Calculated properties

1. HfZrMo4 (F-43m), on the lattice of HfZrCo4: r²SCAN (remark: without LO-TO splitting) highest zone-center phonon frequency 550 cm-1
2. chalcopyrite ZnSiAs2 (I-42d): GGA-PBEsol computed band gap 1.03 eV; vs experiment: band gap = 1.7 eV
3. Au2AgZn (P4/mmm), at 8 GPa: r2SCAN+SOC density of states within about 0.2 eV of the Fermi level 0.255 states/eV per atom, mean Fermi velocity 11.85 10⁵ m/s
4. tetragonal B2AsSb (P-4m2), -0.75% [001] uniaxial strain: HSE computed band gap 1.39 eV
5. orthorhombic Ga2AsN (Pmc21): HSE computed band gap 0.00 eV
6. triclinic Cu2ZnSnS3Se (P1): evGW@r2SCAN computed band gap 0.61 eV
7. Ag5Sn (C2): GGA-PBEsol (remark: without LO-TO splitting) highest zone-center phonon frequency 167 cm-1
8. MoPd3 (R-3m), +6.75% shear strain between [1-100] and [11-20]: SevenNet-l3i5 (machine-learned potential) energy relative to the unstrained cell 13.39 meV/atom, shear stress 4.164 GPa
9. trigonal LaY2NC2 (P-3m1), (0001)-plane biaxial strain: +1%: r²SCAN (remark: without LO-TO splitting) highest zone-center phonon frequency 466 cm-1
10. Cd2Mg2SeTe3 (Pmm2): GGA-PBEsol (remark: without LO-TO splitting) highest zone-center phonon frequency 272 cm-1
11. orthorhombic Sr2Fe2MnCoSi4 (C222): r²SCAN (remark: doubtful: the cell isn't fully relaxed) net magnetic moment 0.90 μB/atom
12. tetragonal AgCd2GaSe4 (I-42m): GGA-PBEsol hole mass (harmonic mean over directions) 0.121 m_e, shear modulus (Hill average) 16.95 GPa, Young's modulus (Hill average) 46.17 GPa, elastic constant C11 70.47 GPa, elastic constant C12 49.52 GPa
13. orthorhombic W2N (Pnnm): GGA-PBEsol phonon-limited resistivity at 300 K 31.0 μΩ cm; vs experiment: W2N (β, Fm-3m): resistivity = 71 μΩ cm (298 K)
14. SrSiO3 (Pm-3m), +3% uniaxial strain along [110]: HSE computed smallest direct gap 4.911 eV
15. trigonal Ba3Mg2 (P-3m1): PET-OMAD-S (machine-learned potential) volume 46.3 Å³/atom
16. In7PSb6 (I-4m2): HSE (remark: doubtful: the gap is so narrow that the bands may be inverted) hole mass (harmonic mean over directions) 0.049 m_e
17. tetragonal Pt2CuAl (P4/mmm): PET-OMAD-S (machine-learned potential) (remark: without LO-TO splitting) highest zone-center phonon frequency 260 cm-1
18. Nb3Mn2Fe (P4/mmm): GGA-PBEsol density 8.872 g/cm³, mean distance to the nearest neighbour 2.618 Å, lattice constant a 3.027 Å, lattice constant c 9.076 Å, mean distance from the Nb site to its 8 nearest neighbours 2.621 Å
19. monoclinic ordered YSi0.75Ge0.25 (Cm): GAM density of states within about 0.4 eV of the Fermi level 0.506 states/eV per atom, energy of mixing from YSi and YGe in the Cmcm structure 18.48 meV/atom
20. trigonal MgTlBiCl6 (P312), (11-20)-plane biaxial strain: +1.2%: r²SCAN (remark: without LO-TO splitting) highest zone-center phonon frequency 269 cm-1
21. tetragonal Lu2ScInO (P4/mmm), lattice fixed to that of Y2ScInO: r²SCAN density of states within about 0.2 eV of the Fermi level 0.794 states/eV per atom
22. cubic ZnPd2Cu (Fm-3m), (110)-plane biaxial strain: -0.8%: r2SCAN+SOC volume 13.4 Å³/atom
23. tetragonal Ca4BiS2I (I4/mmm): PET-OMat-S (machine-learned potential) (remark: without LO-TO splitting) highest zone-center phonon frequency 222 cm-1
24. triclinic LiSe3S5 (P1): r2SCAN+D3(BJ) shear modulus (Hill average) 10.80 GPa, Young's modulus (Hill average) 28.03 GPa, highest zone-centre vibration of the computed cell 652.4 cm⁻¹, energy of mixing from LiSe8 and LiS8 in the C2/m structure 12.84 meV/atom, Poisson's ratio (Hill average) 0.297